Calculated properties

At the vdW-DF level, C<sub>4</sub>H<sub>12</sub>Cl<sub>2</sub>CoN<sub>20</sub> in P4nc, no. 104 (at p = 8 GPa) shows a computed band gap E<sub>g</sub> of 1.02 eV.

According to HSE06, Cu<sub>3</sub>GeTe<sub>4</sub> in I-42m, no. 121 has a computed band gap E<sub>g</sub> of 0.00 eV.

Experiment gives ZnSnO3 (R-3) an optical gap of 3.7 eV (at an unstated temperature, by optical absorption). According to PBEsol, ilmenite-type ZnSnO3 in R-3 has a computed band gap E<sub>g</sub> of 1.44 eV.

At the MN15-L level, Se2S in P21 shows a computed band gap E<sub>g</sub> of 2.25 eV.

At the HSE06 level, sodium monoxide in P-3m1, no. 164 shows a computed band gap E<sub>g</sub> of 1.63 eV.

At the LDA (VWN) level, HgSbP in R3m, no. 160 shows a computed band gap E<sub>g</sub> of 0.00 eV.

Measurements on BaSe (NaCl structure, Fm-3m) find a band gap of 3.42 eV (2 K, indirect, X-Gamma). At the GLLB-SC level, CsCl-type barium monoselenide shows a computed band gap E<sub>g</sub> of 3.02 eV.

In experiments on unstrained NbSe2 (2H, P63/mmc), the band gap is 0 eV (a metal, no gap). At the HISS level, 2H-niobium(IV) selenide in P6<sub>3</sub>/mmc, no. 194 (under uniaxial strain of +4.5% in the [1-100] direction) shows a computed band gap E<sub>g</sub> of 0.00 eV.

In experiments on unstrained TiO2 (anatase, I41/amd), the band gap is 3.2 eV. According to GFN1-xTB (tight binding), anatase TiO2 in I41/amd (+2.25% shear strain between [001] and [110]) has a computed band gap E<sub>g</sub> of 1.74 eV.

At the LDA level, Zr<sub>2</sub>FePd in P4/mmm, no. 123 (120° spin-spiral state) shows a computed band gap E<sub>g</sub> of 0.00 eV.

In experiments on unstrained Ta2O5 (phase not stated), the band gap is 4.0 eV (approximate). According to HSE06, tantalum(V) oxide in C2/m, no. 12 (under uniaxial strain of +1.2% in the [100] direction) has a computed band gap E<sub>g</sub> of 4.61 eV.

According to PBEsol+DMFT, VPtPdCu in F-43m, no. 216 has a computed band gap E<sub>g</sub> of 0.00 eV.